Calculated properties

Compound, Space group, System, Method, Result, experimental value
RhTe3, "Pnnm, No. 58", -, r2SCAN+D4, D_calc 7.63 g cm⁻³; signed distance to the hull of all other phases (positive above) 38 meV per atom; D(EF) 0.50 per eV per atom, -
HfLiRbSe3, "Cmcm, No. 63", -, "PBEsol, on the structure from r2SCAN, of the electrons alone, at long wavelengths", refractive index n (PBEsol) 2.704; PBEsol birefringence 0.853, -
BeH4KLi, "P63, No. 173", -, r²SCAN, magnetic moment 0.0 μ_B/atom, -
sulvanite-type Cu3TaSe4, P-43m, -, "r2SCAN, of the electrons alone", RI 2.562; birefringence 0.000, -
strontium digallide (SrGa2), "Imma, No. 74", -, r²SCAN, enthalpy of formation -0.6 eV per atom, -
Ba4O16Si3Ti3, "Pc, No. 7", -, r²SCAN, atomic volume 15 Å^3/atom, -
lithium gallate (LiGaO2), "I-42d, No. 122", -, r²SCAN, hydrostatic piezoelectric coefficient dh 0.0 pC/N; maximum shear piezoelectric coefficient 8.6 pC/N; largest squared coupling factor of the thickness-shear mode 6.1 %, -
NaSbSe2, "C2/c, No. 15", -, HSE, calculated minimum vertical gap between the valence and conduction bands 1.26 eV; D_calc 4.55 g cm⁻³; signed distance to the hull of all other phases (positive above) -56 meV per atom, "NaSbSe2 (Fm-3m): band gap = 1.3 eV (298 K, approximate); NaSbSe2 (β, NaCl type, high-temperature modification, Fm-3m): density = 4.73 g/cm³ (X-ray density)"
potassium tetrafluorochlorate (KClF4), "I4/mcm, No. 140", -, HSE, enthalpy of formation -1.4 eV per atom, -
Chevrel phase CaMo6S8, -, -, r²SCAN, atomic volume 19 Å^3/atom, -
orthorhombic ZnSnN2, Pna21, -, r2SCAN+rVV10, electron effective mass 0.08 m_0, -
barium tellurite (BaTeO3), "Ama2, No. 40", -, G0W0 with spin-orbit coupling, calculated bandgap 4.5 eV, "BaTeO3 (P21/m): band gap = 3.7 eV (powder, diffuse reflectance)"
H2PdRb, "P4/mmm, No. 123", -, r2SCAN+rVV10, calculated bandgap 0.0 eV, -
Ge4KY, "P-3m1, No. 164", -, GGA-PBEsol, resistivity ρ at 300 K 47 uOhm cm, -
C2MoTi, "R-3m, No. 166", -, r²SCAN, D_calc 6.85 g cm⁻³; signed distance to the hull of all other phases (positive above) 109 meV per atom; cohesive energy of the solid 6.91 eV per atom; D(EF) 0.31 per eV per atom, -
Cs2HfMgO4, "I-4, No. 82", -, r²SCAN, enthalpy of formation -2.7 eV per atom, -
CCl2Ti2, "R-3m, No. 166", -, r2SCAN+rVV10, D_calc 3.84 g cm⁻³; signed distance to the hull of all other phases (positive above) -103 meV per atom; cohesive energy of the solid 5.70 eV per atom; D(EF) 0.31 per eV per atom, -
IrNbSb, "F-43m, No. 216", -, r²SCAN, enthalpy of formation -0.4 eV per atom, -
Br2CsF, "Pmc21, No. 26", -, r²SCAN, D_calc 4.07 g cm⁻³; signed distance to the hull of all other phases (positive above) 9 meV per atom; cohesive energy of the solid 2.54 eV per atom, -
Ca11Sb10, "I4/mmm, No. 139", -, r2SCAN+rVV10, atomic volume 29 Å^3/atom, -
Tb2Pd3CuP4, C222, -, r²SCAN, atomic volume 16 Å^3/atom, -
CsBeB3N4, P63/mmc, -, r²SCAN, enthalpy of formation -1.2 eV per atom, -
BeAlF5, Cc, -, r2SCAN+rVV10, lowest optical phonon frequency at Γ 108 cm^-1; ω_max(Γ) with LO–TO splitting 971 cm^-1, -
ordered Na1.5Li0.5F, "R-3m, No. 166", -, r2SCAN+rVV10, magnetic moment 0.0 μ_B/atom, -
Ca2Tl2N, P-3m1, "wavelength: 633, thickness: 10", r2SCAN+rVV10, "chroma C* 3; total solar absorptance of a smooth, flat surface 42 %; visible light transmittance of a 10 nm thick film 33 %; width of the hyperbolic energy window 0.38 eV", -
Bi2Li4O5, "P2/c, No. 13", -, r²SCAN, atomic volume 13 Å^3/atom, -
potassium hexafluorovanadate(V) (KVF6), "R-3, No. 148", -, r2SCAN+rVV10, static k value 6, -
HfZr3Sb2, P-4m2, -, GGA-PBEsol, electron-phonon resistivity at 300 K along the direction of highest conductivity 23.00 uOhm cm; maximum-to-minimum directional resistivity ratio 3.48; phonon-limited electrical resistivity at 77 K from the Ziman formula 5.52 uOhm cm; phonon-limited temperature coefficient of resistivity α (300 K) 0.353 % per K; Drude scattering time τ at 300 K 11.7 fs; Drude plasma frequency ωp from PBEsol 3.72 eV, -
gallium selenide (GaSe), "Pnnm, No. 58", -, HSE, calculated bandgap 1.9 eV, "GaSe (layered): band gap = 2.05 eV (300 K, direct)"
As8O11, "P1, No. 1", -, r²SCAN, atomic volume 17 Å^3/atom, -
lithium selenide (Li2Se), "P42/mnm, No. 136", -, r2SCAN+rVV10, enthalpy of formation -1.3 eV per atom, Li2Se (Fm-3m): formation enthalpy = -442.3 kJ/mol (calorimetry)
K2HfO3, Cmcm, -, r²SCAN, atomic volume 18 Å^3/atom, -